CuMnO$_{3}$ (No. 44) by DFT (r2SCAN) => net moment 0.40 μB/atom
AlCo$_{3}$Mn$_{4}$ (No. 160) by DFT (r2SCAN) => volume 12.1 Å³/atom
iron(II) hydroxychloride (No. 2) by DFT (r2SCAN) => volume 11.2 Å³/atom; vs experimental value: Fe2(OH)3Cl (Pnma): volume 11.50 Å³/atom (293 K, diffraction)
SrPu2O6 (P3112) by DFT (r2SCAN) => net moment 0.67 μB/atom
LuN$_{2}$Y (No. 166) by hybrid DFT (HSE06) => calculated band gap 0.97 eV
AuCsKP (No. 40) by DFT (r2SCAN) => calculated band gap 1.33 eV
H$_{4}$MgNi$_{4}$Pr (No. 31) by DFT (r2SCAN) => energy of formation -0.28 eV/atom
Hg$_{5}$K$_{6}$O$_{8}$ (No. 12) by DFT (r2SCAN) => net moment 0.00 μB/atom
AsB$_{2}$TcTi$_{4}$ (No. 140) by DFT (r2SCAN) => net moment 0.00 μB/atom
AgF$_{8}$Mo (No. 85) by r2SCAN+U (remark: the magnetic order is undecided) => magnetisation 0.09 T, lead of parallel spins over the best other order 0.0 meV per magnetic atom
F$_{6}$FeKPd (No. 131) by r2SCAN+U => energy of formation -2.34 eV/atom
monogermane (No. 14) by r2SCAN+D4 => net moment 0.00 μB/atom
BiBr$_{3}$PtTe$_{5}$ (No. 9) by hybrid DFT (HSE06) => calculated band gap 1.36 eV
hexagonal chromium(I) hydride (No. 194) by DFT-PBE => volume 6.7 Å³/atom
RuTa$_{3}$ (No. 223) by DFT (r2SCAN) => energy of formation -0.30 eV/atom
GeMnO$_{6}$Ti$_{2}$ (No. 146) by r2SCAN+U => density 4.53 g/cm³, energy above competing phases 142 meV/atom
CaGe$_{2}$Pt$_{2}$ (No. 139) by DFT (r2SCAN) => volume 19.0 Å³/atom
CuMnTi$_{2}$ (No. 123), double counting: fixed, kelvin: 600 by PBEsol+DMFT at 600 K with a fixed double counting => magnetic ions' share of the states at the poorer edge of the gap by DMFT, taken as 0 if there is no gap or a wide band sets it 0.0 %, mean lasting moment of the Mn atoms by DMFT 0.1 μB
Fe$_{4}$Pd$_{2}$Y (No. 136) by DFT (r2SCAN) => density 7.81 g/cm³, energy above competing phases 225 meV/atom, cohesive energy 4.59 eV/atom, states at Fermi level 0.42 per eV per atom
F$_{6}$RuTl$_{2}$ (No. 12) by DFT (r2SCAN) => calculated least direct gap 0.72 eV
BrIrSe (No. 186) by r2SCAN+rVV10 => volume 22.8 Å³/atom
GaIr$_{3}$SiSr (No. 187) by DFT (r2SCAN) => volume 17.3 Å³/atom
PbMn₃N (Pm-3m, no. 221) by DFT (r2SCAN) => largest atomic moment 3.48 μB, magnetisation 0.60 T, size of the spin polarisation at Fermi level 12 %, lead of parallel spins over the best other order -172 meV per magnetic atom
AgBiOS (No. 129) by DFT-PBE => energy of formation -0.61 eV/atom